Calculated properties

DFT (PBE) gives Rh3Zn (space group Pm-3m) a density of 11.07 g/cm³, an energy above competing phases of 84 meV/atom, a cohesive energy of 4.67 eV/atom and a states at Fermi level of 1.24 per eV per atom. DFT (r2SCAN) gives hexagonal Mn3Ge a volume of 13.7 Å³ per atom. DFT (r2SCAN) gives V2Re3Ru2Al3 (space group P4mm) (no spin) a volume of 13.8 Å³ per atom. DFT (r2SCAN) gives SrCa2MgSn2 (space group I-42d, No. 122) a volume of 35.0 Å³ per atom. hybrid DFT (HSE06) predicts that Dy2GeI2 (space group P-3m1, No. 164) (remark: 4f levels left out) has a computed least direct gap of 0.89 eV. r2SCAN+U predicts that MgNiMnF6 (space group P42nm) (remark: the magnetic order is undecided) has a net magnetic moment of 0.00 μB per atom. r2SCAN+rVV10 predicts that PdGeS (space group P213, No. 198) has a volume of 17.1 Å³ per atom. DFT (r2SCAN) gives Ta3Ni3B2P (space group P-62m, No. 189) a computed band gap of 0.00 eV. DFT (r2SCAN) predicts that CuFeO(PO4) (space group C2/c, No. 15) has a net magnetic moment of 0.00 μB per atom. PBE0 predicts that B2SO6 (space group P6/mcc, No. 192) has a net magnetic moment of 0.00 μB per atom. HSE06 with spin-orbit coupling predicts that Ba2RhIrN2 (space group P-3m1, No. 164) has a computed band gap of 0.48 eV. DFT (PBE) predicts that DyOs4B4 (space group P42/n, No. 86) has a density of 14.05 g/cm³, an energy above competing phases of 15 meV/atom and a states at Fermi level of 0.81 per eV per atom. DFT (PBE) gives Cs2CeCl6 (space group I4/m, No. 87) a net magnetic moment of 0.00 μB per atom. r2SCAN+rVV10 predicts that orthorhombic CsSnBr3 (space group Pnma, No. 62) (gap: HSE06, wavelength: 589, thickness: 500) has a computed Kane energy of the transition across the least direct gap of 6.09 eV. DFT (r2SCAN) gives Os2IrHg2Zn (space group P4/mmm, No. 123) a largest atomic moment of 0.87 μB, a magnetisation of 0.26 T, a size of the spin polarisation at Fermi level of 12 % and a lead of parallel spins over the best other order of 5 meV per magnetic atom. DFT (r2SCAN) gives BaZrN2 (space group P4/nmm, No. 129) a volume of 18.3 Å³ per atom. r2SCAN+rVV10 with independent particles and HSE06's gap, where absorption reaches 1 per μm gives Cs2LiCoCl6 (space group P-3m1, No. 164) (gap: HSE06, wavelength: 589, thickness: 500) (remark: by direct transitions alone, 0.25 eV above the indirect gap) a photon energy at which absorption reaches 1 per μm of 3.74 eV. DFT (r2SCAN) gives LaCo (space group P63/mmc, No. 194) a volume of 23.4 Å³ per atom. DFT (r2SCAN) gives Li2SnSeS2 (space group Cmc21, No. 36) a density of 3.25 g/cm³, an energy above competing phases of 2 meV/atom and a cohesive energy of 3.50 eV/atom. r2SCAN+rVV10 gives GdLuCu2Se4 (space group P21/m) a volume of 22.8 Å³ per atom. DFT (r2SCAN) predicts that BaCuScS3 (space group Cmcm, No. 63) has a volume of 21.4 Å³ per atom. DFT (r2SCAN) predicts that PbThO3 (space group Pm-3m) has a computed band gap of 1.12 eV. r2SCANh gives Sb6O13 (space group Imm2, No. 44) a computed least direct gap of 3.74 eV, a computed band gap with spin-orbit coupling of 3.31 eV, a density of 5.75 g/cm³ and an energy above competing phases of 58 meV/atom. DFT (r2SCAN) gives BaRuO4 (space group Cc, No. 9) a net magnetic moment of 0.00 μB per atom. Experiment gives K0.5Bi0.5TiO3 (alloy, P4mm) an optical gap of 3.01 eV (ceramic, direct-gap Tauc plot, UV-visible Tauc plot). DFT (PBEsol) predicts that KBiTi2O6 (space group Pmma) has a computed band gap of 2.62 eV. DFT (r2SCAN) gives YRuSb (space group F-43m, No. 216) a formation energy of -0.55 eV per atom. When UPS (P4/nmm) is measured, the saturation moment per atom is 0.3433 μB (single crystal, 20 K, vibrating-sample magnetometry). When UPS (ZrSiS type, P4/nmm) is measured, the ordered moment is 1.6 μB (for U). DFT (r2SCAN) gives UPS (space group Imma, No. 74) (remark: the magnetic order is undecided) a largest atomic moment of 2.34 μB, a magnetisation of 0.50 T, a size of the spin polarisation at Fermi level of 76 % and a lead of parallel spins over the best other order of 2 meV per magnetic atom. Experimentally, CsBr (Pm-3m) has a band gap of 7.3 eV (CsCl type, mostly low-temperature values). hybrid DFT (HSE06) predicts that CsCl-type CsBr (space group Pm-3m, No. 221) has a computed least direct gap of 5.78 eV. hybrid DFT (HSE06) predicts that Th3Pd3As4 (space group I-43d, No. 220) has a computed least direct gap of 1.71 eV. G0W0 with the Bethe-Salpeter equation (from r2SCAN) gives Ba2NH (space group R-3m, No. 166) (remark: estimated for the indirect exciton, with the direct one at 1.91 eV) a computed optical gap by G0W0 and the Bethe-Salpeter equation of 1.62 eV. r2SCAN+U predicts that Co2O3 (space group R-3c, No. 167) has a scattering efficiency of the strongest Raman line above 50 cm⁻¹ of 3238.6 10⁻⁹ per cm and steradian, a scattering efficiency of all the Raman lines above 50 cm⁻¹, longitudinal ones aside of 10431.8 10⁻⁹ per cm and steradian, a share of the strongest Raman line in the spectrum's area of 31 % and a highest vibration at Γ, without the longitudinal shift of 714 cm⁻¹. DFT (PBEsol) predicts that BaBe3O4 (space group P-62c) has a rise of pressure for each kelvin at fixed volume and 300 K by PBEsol of 2.82 MPa/K.